Task: estimate the PBEsol result for Sc2InAl2N5 (C2/m, #12) (+2% biaxial strain in the (001) plane, other dimensions held).
Answer: ε(0) 81

Task: estimate the PBEsol result for CsK3Zn2Se4 (Cm, #8).
Answer: ε(0) 9

Task: estimate the r2SCAN result for Cs2PbF6 (P-3m1).
Answer: ε(0) 7

Task: estimate the r2SCAN result for pyrite-type GeN2 (Pa-3) (at 10 GPa).
Answer: ε(0) 14

Q: What does r2SCAN give for TaNO (C2/m, #12) (-4.5% uniaxial strain along [001])?
A: The ε(0) is 40.

Q: What does r2SCAN give for ZnGa2SSe3 (P1, #1)?
A: The ε(0) is 10.

Task: estimate the r2SCAN result for Cd2GeSe4 (I-42m, #121) (+2.4% biaxial strain in the (001) plane, other dimensions held).
Answer: ε(0) 10

Task: estimate the PBEsol result for ordered ZnS0.75Te0.25 (Cm, #8) (remark: doubtful).
Answer: ε(0) 10

Q: What does N12 give for Li2MgZnH6 (R3, #146) (at 12 GPa)?
A: The ε(0) is 12.

Task: estimate the r2SCAN result for NaInSnO4 (I-4, #82).
Answer: ε(0) 6

Q: What does PBEsol give for KAuSe2O8 (P-1, #2)?
A: The ε(0) is 5.

Q: What does PBEsol give for Ca2Y4SO7 (R3m, #160)?
A: The ε(0) is 16.

Q: What does r2SCAN give for Ca3MgO4 (Cmmm, #65) (-0.8% uniaxial strain along [001])?
A: The ε(0) is 17.
Experiment gives Ca3MgO4 (alloy, Fm-3m) a static permittivity of 10 (film, 15 nm, capacitance-voltage).

Q: What does r2SCAN give for scheelite lutetium vanadate (-2.4% biaxial strain in the (110) plane)?
A: The ε(0) is 16.

Task: estimate the r2SCAN result for Rb3GaF6 (P-1, #2).
Answer: ε(0) 6

Q: What does PBEsol give for Rb2NbSeCl5 (I4mm, #107)?
A: The ε(0) is 10.

Q: What does r2SCAN give for Ca4Bi6O13 (Amm2, #38)?
A: The ε(0) is 29.

Task: estimate the PBEsol result for ordered Cs1.5Rb0.5S (P-4m2, #115) (at 0.5 GPa).
Answer: ε(0) 7

Q: What does PBEsol give for NaLiRaSnSe4 (I-4) (+3.6% uniaxial strain along [001], other dimensions held)?
A: The ε(0) is 11.

Task: estimate the r2SCAN result for ordered Ga0.4Sc0.6N (R3m, #160).
Answer: ε(0) 12

Q: What does PBEsol+D4 give for wurtzite GaP (P63mc) (at 0.5 GPa)?
A: The ε(0) is 12.
As measured, GaP (zincblende, F-43m) at ambient pressure has a static permittivity of 11.1 (300 K).

Task: estimate the PBEsol result for BaSn2S3 (C2/c, #15).
Answer: ε(0) 13

Task: estimate the r2SCAN result for Cs2PdF6 (P-3m1) (at 20 GPa).
Answer: ε(0) 5

Task: estimate the r2SCAN result for cotunnite hafnium dioxide (+2.4% biaxial strain in the (001) plane).
Answer: ε(0) 34
When unstrained HfO2 (phase not stated) is measured, the static permittivity is 25 (298 K).

Task: estimate the r2SCAN result for Ga5AlN6 (Pmm2).
Answer: ε(0) 10

Task: estimate the PBEsol result for Mg2AgAlSe4 (I-42m, #121) (+2.4% biaxial strain in the (001) plane, other dimensions held).
Answer: ε(0) 9

Q: What does PBEsol give for ordered Hf0.25Zr0.75O2 (Pm, #6)?
A: The ε(0) is 27.

Q: What does r2SCAN give for KAuSe2 (P4/mbm, #127) (-3% biaxial strain in the (100) plane, other dimensions held)?
A: The ε(0) is 9.

Q: What does PBEsol give for RaSrMgMoO6 (F-43m) (on the lattice of BaSrMgMoO6)?
A: The ε(0) is 29.

Q: What does r2SCAN give for KCd2AlS4 (I-42m)?
A: The ε(0) is 9.

Q: What does PBEsol give for NaYRuH6 (F-43m, #216) (-1.6% biaxial strain in the (111) plane)?
A: The ε(0) is 12.

Task: estimate the r2SCAN result for indium orthovanadate-V (+1.5% biaxial strain in the (001) plane).
Answer: ε(0) 30